crystal  symmetry  system  experimental value  theory  remark  result
Co-Ag-Cu compound CoAg2Cu2  I4/mmm  +2% biaxial strain in the (001) plane, other dimensions held  -  PBEsol  doubtful  magnetocrystalline anisotropy (positive for an easy axis) 0.026 meV/atom; magnetocrystalline anisotropy per volume (positive for an easy axis) 0.300 MJ/m³
MoS3SeW  -  nanosheet, -1% uniaxial strain in its plane, at right angles to a shortest lattice vector  -  revTPSS  -  hole mass (harmonic mean over directions) 0.500 m_e
zirconium vanadium carbide ZrV2C2  Immm  on the lattice of ZrNb2C2  -  HSE06  -  calculated band gap 0.00 eV
AlAs6In6Sb  R3m  -  -  SOGGA  -  energy of formation -0.12 eV/atom
C5H3I2N  Fmm2  at 3 GPa  C5H3I2N (Fmm2): a = 6.804, b = 17.011, c = 6.196 Å (148 K, diffraction, on the paper's own axes)  HSE06+D3  -  lattice constant a 6.288 Å; lattice constant b 16.40 Å; lattice constant c 5.949 Å; density 3.583 g/cm³; mean distance to the nearest neighbour 1.328 Å; shortest distance from I to its first shell of neighbours 2.086 Å
ordered Cs0.5Na0.5Br  P4/nmm  on the lattice of CsAgBr2  -  PBEsol  -  elastic constant C11 2.19 GPa; elastic constant C12 46.16 GPa; elastic constant C13 8.93 GPa; elastic constant C33 35.28 GPa; elastic constant C44 2.67 GPa
C6HfSi2Zr3  P3m1  -  -  PBEsol  -  energy of formation -0.06 eV/atom
tantalum vanadium lead silicide Ta4V6PbSi  P-3m1  -  -  LDA  -  density of states within about 0.4 eV of the Fermi level 1.084 states/eV per atom
ordered TiIn0.5Al0.5  P4/mmm  +0.8% biaxial strain in the (100) plane  -  MACE-MPA-0 (machine-learned potential)  -  volume 17.7 Å³/atom
silver selenide AgSe  I4/m  +2.4% uniaxial strain along [001]  -  r²SCAN  -  density of states within about 0.2 eV of the Fermi level 0.349 states/eV per atom; energy relative to the unstrained cell 4.943 meV/atom; uniaxial stress, positive in tension 2.649 GPa
calcium zinc oxide Ca3ZnO  Pm-3m  +2% biaxial strain in the (110) plane, other dimensions held  -  HSE06  -  calculated band gap 0.00 eV
UBi2O6  P-3m1  -  -  MS0  -  volume 13.9 Å³/atom
GeO8Zr3  I-42m  -1.6% uniaxial strain along [001]  -  HSE06  -  calculated smallest direct gap 5.931 eV; energy relative to the unstrained cell 2.894 meV/atom; uniaxial stress, positive in tension -5.107 GPa
silver zinc fluoride Ag3Zn2F7  I4/mmm  at 16 GPa  -  HSE06  -  calculated smallest direct gap 3.605 eV; median energy of the optical transitions 13.34 eV
iron thallium oxide FeTlO3  R-3  +0.75% shear strain between [1-100] and [11-20]  -  PBEsol  -  reflectance at 589 nm 35.28 %; refractive index at 589 nm 2.576; extinction coefficient at 589 nm 1.770; refractive index at 193 nm 1.489; extinction coefficient at 193 nm 1.540
Mn-Rh-Co-Al compound MnRhCoAl  P42/mmc  -  -  RPA@PBEsol  doubtful: it includes the strain energy of another functional's geometry  energy relative to the F-43m order 25.78 meV/atom
O12Sc6Te  R-3  at 4 GPa  -  HSE06  -  calculated band gap 5.66 eV
barium iron lead oxide Ba2FePbO6  P4/mmm  -  -  MACE-MPA-0 (machine-learned potential)  -  bulk modulus 105 GPa
vanadium bismuth oxide VBiO3  Pm-3m  on the lattice of AlBiO3  -  r2SCAN+SOC  -  net moment 0.32 μB/atom
W-Cu compound WCu8  I4/mmm  -  -  HSE06  -  density of states within about 0.2 eV of the Fermi level 0.353 states/eV per atom
S  C2/c  +3% shear strain between [010] and [001]  -  HSE06+D3  -  calculated smallest direct gap 3.154 eV; hole mass (harmonic mean over directions) 0.611 m_e; energy relative to the unstrained cell 0.390 meV/atom; shear stress 0.151 GPa
C16H4F6P2Se2  P-1  at 1.5 GPa  -  optB88-vdW  -  hole mass (harmonic mean over directions) 2.053 m_e
Mo-Cu compound MoCu5  P-62m  on the lattice of MoNi5  -  LDA  -  density of states within about 0.2 eV of the Fermi level 0.424 states/eV per atom
AsLi2PSr  I4mm  -  -  PET-MAD-S 1.6 (machine-learned potential)  -  energy of formation -1.03 eV/atom